We ran PET-OMat-S (machine-learned potential) on GeSi<sub>13</sub> (R3m) and found that its lowest ω<sub>opt</sub>(Γ) (< 0 if imaginary) is 58.28 cm-1.
Experiment gives unstrained GeS0.5Se0.5 (alloy, Pnma) a smallest direct gap of 1.38 eV (polarised absorption and photoreflectance). We ran revPBE on ordered GeS<sub>0.5</sub>Se<sub>0.5</sub> (Pmm2) (lattice parameters set to Sn<sub>2</sub>SSe values) and found that its calculated minimum direct band gap is 0.733 eV.
Experiment gives Ba2YTaO6 (Fm-3m) a band gap of 4.6 eV (powder, diffuse reflectance). When double perovskite barium yttrium tantalate (Fm-3m) is calculated with GGA-PBE, the calculated band gap is 3.40 eV.
We ran r²SCAN on PbGe<sub>2</sub>Se<sub>3</sub> (P-3m1) and found that its atomic volume is 24.4 Å³/atom.
When AlCoBaF<sub>7</sub> (C2/c) is calculated with r²SCAN, the max. atomic spin moment m<sub>s</sub> is 2.750 μB.
We ran optB88-vdW on ReMoS<sub>2</sub>Se<sub>2</sub> (Cm) ((100) plane strained biaxially by +2%) and found that its calculated band gap is 0.00 eV.
When Heusler TiFe2Sn (Fm-3m) (-1.6% biaxial strain in the (001) plane) is calculated with GGA-PBEsol, the lowest ω<sub>opt</sub>(Γ) (< 0 if imaginary) is 228.2 cm-1.
We ran r²SCAN on ordered Ga<sub>0.75</sub>Al<sub>0.25</sub>P (Cm) ((010) plane strained biaxially by +2%) and found that its calculated band gap is 1.73 eV.
We ran LDA on a nanosheet of ordered W<sub>0.5</sub>Mo<sub>0.5</sub>S<sub>2</sub> and found that its CBM depth below vacuum is 4.25 eV.
When ZrTiGe2 (R-3m) (+1.6% uniaxial strain along [0001], other dimensions held) is calculated with LDA (remark: doubtful), the mean carrier speed at the Fermi energy is 3.651 10⁵ m/s.
We ran GGA-PBE on AlCu<sub>2</sub>Mo (F-43m) and found that its magnetic moment is 0.36 μ_B/atom.
We ran r²SCAN on orthorhombic perovskite barium plumbate (ε_[100] = -0.5%, uniaxial) (remark: doubtful: the gap is so narrow that the bands may be inverted) and found that its m<sub>e</sub>* is 0.53 mₑ.
When Mo<sub>3</sub>TiN<sub>4</sub> (C2/m) is calculated with GGA-PBEsol, the heat of formation is -0.94 eV per atom.
We ran SevenNet-l3i5 (machine-learned potential) on Al<sub>2</sub>TiBi<sub>3</sub>O<sub>9</sub> (P4/mmm) (remark: without LO-TO splitting) and found that its maximum zone-center phonon frequency (no LO-TO splitting) is 697 cm-1.
We ran GW (G₀W₀@PBEsol) on ordered Ge<sub>0.25</sub>Si<sub>0.75</sub>C (P3m1) and found that its calculated band gap is 2.75 eV.
We ran SevenNet-l3i5 (machine-learned potential) on Al<sub>4</sub>Hf<sub>8</sub>CN<sub>3</sub> (P-3m1) ((0001) plane strained biaxially by +3%) and found that its strain energy is 21.30 meV per atom and its mean biaxial stress (tension positive) is 6.904 GPa.
Measurements on BN (hexagonal layered, P63/mmc) find a smallest direct gap of 6.36 eV (film, 300 K, photocurrent excitation spectroscopy). We ran LDA on h-BN (P63/mmc) and found that its calculated minimum direct band gap is 3.414 eV.
We ran GGA-PBEsol on 4H-GeC (P63mc) (+2% biaxial strain in the (0001) plane, other dimensions held) and found that its calculated minimum direct band gap is 2.567 eV.
When Ni<sub>2</sub>PBr (P3m1) is calculated with GGA-PBE, the heat of formation is 0.01 eV per atom.
We ran GGA-PBE on GaBP<sub>2</sub> (P-4m2) and found that its heat of formation is -0.20 eV per atom.
We ran SevenNet-l3i5 (machine-learned potential) on ZnMg<sub>5</sub>O<sub>6</sub> (P2/m) (ε_[001] = -3.6%, uniaxial) and found that its strain energy is 10.16 meV per atom and its tension-positive uniaxial stress is -9.205 GPa.
We ran PBE+D3(BJ) on MoYSe<sub>3</sub> (P3m1) (ε_[11-20] = -1.5%, uniaxial) and found that its electronic density of states near the Fermi level (within about 0.2 eV) is 0.467 states/eV per atom, its spin polarization near the Fermi level is 2.81 %, its max. atomic spin moment m<sub>s</sub> is 1.041 μB, its strain energy is 0.762 meV per atom and its tension-positive uniaxial stress is -0.662 GPa.
When Sn<sub>2</sub>K<sub>2</sub>O<sub>3</sub> (I2<sub>1</sub>3) is calculated with GGA-PBEsol, the calculated band gap is 1.07 eV.
We ran PBE+D3(BJ) on MoWSSe<sub>3</sub> (P3m1) (ε_[11-20] = +1%, uniaxial) (remark: doubtful) and found that its m<sub>e</sub>* is 0.55 mₑ.